Computed values

Within r2SCAN+rVV10, tetragonal lead monoxide in No. 129 is found to have a volume of 19.8 Å³ per atom. In experiments on it, the volume is 19.84 Å³/atom (diffraction). Within PBEsol, Hf_La in cubic lanthanum zirconium oxide in No. 227 (on 1 of 8 sublattice sites) is found to have a lattice constant a of 10.69 Å, a mean distance from the doped site to its 8 nearest neighbours of 2.483 Å and a change in volume per atom of -1.284 %. Within HSE06@PBE, the (0001) surface of α-quartz BeF2 in P3121 (8.7 Å film) is found to have an electron affinity of 2.10 eV. Within revTPSS, LiAu3 in Fmmm is found to have a density of states within about 0.4 eV of the Fermi level of 0.226 states/eV per atom. Within PBE, the (11-20) rhombohedral LiGeSi surface in No. 160 (t_film = 11.6 Å) is found to have a density of states within about 0.2 eV of the Fermi level of 0.327 states/eV per atom. Within HSE06, tetragonal zirconium orthogermanate in No. 119 is found to have a calculated smallest direct gap of 5.191 eV. B substituting for C in Zr2CN in R-3m (1 in 8) was studied in r²SCAN, where its density of states within about 0.4 eV of the Fermi level equals 0.254 states/eV per atom. the (001) B1 rubidium fluoride surface (t_film = 14.4 Å) was studied in HSE06@PBE, where its calculated band gap equals 6.82 eV. When bulk RbF (NaCl structure, Fm-3m) is measured, the band gap is 10.3 eV. A sheet of monoclinic Bi₃SbTe₆ in No. 6 (thickness 1 layer) was studied in HSE06@PBE, where its calculated band gap equals 1.36 eV. orthorhombic Fe₂PtNi in No. 47 was studied in PBEsol, where its lattice constant a equals 2.615 Å, its lattice constant b equals 3.611 Å, its lattice constant c equals 5.155 Å, its density equals 12.47 g/cm³, its mean distance to the nearest neighbour equals 2.484 Å and its shortest distance between two atoms equals 2.413 Å. A sheet of monoclinic TiSnSe₄ in No. 12 (thickness 1 layer) was studied in PBE+D3(BJ), where its cleavage energy equals 0.41 J/m². the (11-20) rhombohedral CdZnSeTe surface in No. 160 (t_film = 6.5 Å) was studied in r²SCAN, where its surface energy equals 0.36 J/m².